Calculated properties

At the r2SCAN level, indium monosulfide (No. 58) shows a mean on site force constant (In) of 125 N/m and a mean on site force constant (S) of 120 N/m. According to r2SCAN+rVV10, As$_{2}$Sr$_{2}$Zn (No. 36) (T = 600 K) has a lattice thermal conductivity (a) of 1.2 W/(m K), a lattice thermal conductivity (b) of 0.56 W/(m K) and a lattice thermal conductivity (c) of 0.84 W/(m K). According to HSE06, selenium disulfide (No. 5) has an electronic permittivity of 5.88, a refractive index of 2.43, a birefringence of 0.850, a reflectance below the gap of 0.173 and an electronic polarisability of 11.3 Å³ per formula unit. At the r2SCAN level, AgO$_{4}$PtRh (No. 74) shows a rms displacement along one axis at 0 K (Ag) of 0.043 Å, a rms displacement along one axis at 0 K (Pt) of 0.025 Å, a rms displacement along one axis at 0 K (Rh) of 0.030 Å and a rms displacement along one axis at 0 K (O) of 0.050 Å. According to r2SCAN+rVV10, MnSeTe$_{4}$Zn$_{4}$ (No. 82) has a percent change of axes for 1 percent of volume (a) of 0.34 and a percent change of axes for 1 percent of volume (c) of 0.32. According to r2SCAN, TmCu2In (Fm-3m) has an electron phonon coupling lambda of 0.35, a three lowest branches share of lambda of 49 %, a superconducting temperature without 4f moments of 0.00 K, a superconducting temperature anisotropic without 4f moments of 0.00 K, a Sommerfeld coefficient with phonon enhancement of 4.4 mJ/(K² mol of formula units) and a states of both spins at Fermi level of 0.35 per eV per atom. According to r2SCAN and HSE06, Sr2NdCu2NbO8 (I4/mcm) (remark: has imaginary modes) has an electronic permittivity of 4.78, a refractive index of 2.19, a birefringence of 0.150, a reflectance below the gap of 0.139, an electronic polarisability of 23.5 Å³ per formula unit and a highest polar longitudinal frequency of 760 cm-1. In the lab, Al4Mg2O18Si5 (Cccm) shows a refractive index of 1.54 (cordierite, at 589 nm) and a size of the birefringence of 0.011 (cordierite, single crystal, at 589 nm). According to r2SCAN, orthorhombic cordierite Al$_{4}$Mg$_{2}$O$_{18}$Si$_{5}$ has an electronic permittivity of 2.31, an ionic permittivity of 2.38, a refractive index of 1.52, a birefringence of 0.003, a reflectance below the gap of 0.043 and an electronic polarisability of 28.2 Å³ per formula unit. At the r2SCAN level, Ac2O2Se (P-3m1) (remark: without LO-TO splitting) shows a highest zone-center phonon frequency of 374 cm⁻¹. According to r2SCAN, AuSmSn (No. 186) has a mean phonon frequency (Sm) of 105 cm-1, a mean phonon frequency (Au) of 76 cm-1 and a mean phonon frequency (Sn) of 127 cm-1. According to r2SCAN, Co$_{4}$Ge$_{13}$Y$_{3}$ (No. 223) (remark: has imaginary modes; without LO-TO splitting) has a highest zone-center phonon frequency of 277 cm⁻¹. According to r2SCAN+U, Ca$_{3}$MgMnO$_{6}$ (No. 167) (T = 300 K) has a median free path (heat carriers) of 26 nm, a median speed (heat carriers) of 4.3 km/s and a median lifetime (heat carriers) of 4.9 ps. According to r2SCAN, AsO$_{4}$Zr (No. 8) (remark: signs depend on the cell's orientation) has a Pockels coefficient (r33) of -3.48 pm/V, a Pockels coefficient (r11) of 1.76 pm/V, a Pockels coefficient (r31) of -1.63 pm/V, a Pockels coefficient (r53) of -1.48 pm/V, a Pockels coefficient (r13) of -1.32 pm/V and a Pockels coefficient (r62) of -0.96 pm/V. At the r2SCAN level, α-bismuth(III) oxide (T = 300 K) shows a frequency below which heat is carried (50%) of 35 cm-1 and a frequency below which heat is carried (90%) of 167 cm-1. At the r2SCAN level, O$_{6}$PdTeTi (No. 163) (T = 600 K) shows a lattice thermal conductivity (a) of 4.6 W/(m K), a lattice thermal conductivity (b) of 4.6 W/(m K) and a lattice thermal conductivity (c) of 3.7 W/(m K). Experiment gives PdSb2 (Pa-3) a resistivity of 75.9 μΩ cm (pyrite-type cubic, single crystal, 300 K, four-probe resistivity). At the PBEsol + SOC level, PdSb2 (Pa-3) shows a resistivity at 300 K of 37 μΩ cm.